Simulation summary

## HgMnNi2 (#225)
PBE results
remark: without LO-TO splitting
top zone-centre optical mode: 211 1/cm

## cubic Y2O3 (Ia-3), -3% biaxial strain in the (001) plane
PET-OMAD-S (machine-learned potential) results
strain energy E_s: 18.30 meV per atom
average in-plane normal stress (+ tensile, − compressive): -6.835 GPa

## CGePb2 (#8), -3% (100) biaxial strain, out-of-plane dimension fixed
r2SCAN results
calculated electronic band gap: 0.00 eV

## SrRuO3 (I4/mcm), +3% uniaxial strain along [110]
PBE results
lattice parameter a: 5.631 Å
c: 7.965 Å
ρ_calc: 6.229 g/cc
average distance from each atom to its closest neighbor: 2.119 Å
shortest O nearest-neighbour distance: 1.989 Å
longest center-to-vertex distance in the O coordination polyhedron: 2.053 Å
measured: unstrained SrRuO3 (orthorhombic perovskite, Pnma): density 6518 kg/m³

## Cd4SeSnTe4 (#160)
PBEsol results
ΔE_f: -0.31 eV atom⁻¹

## wurtzite CdO (#186)
r2SCAN results
atomic volume: 16.5 A^3/atom
measured: CdO (Fm-3m): volume 12.95 Å³/atom (diffraction)

## cubic I3PbRb
r2SCAN results
m_e*: 0.18 m₀

## diamond-cubic Sn
revPBE results
atomic volume: 37.6 A^3/atom
measured: volume 34.19 Å³/atom (diffraction)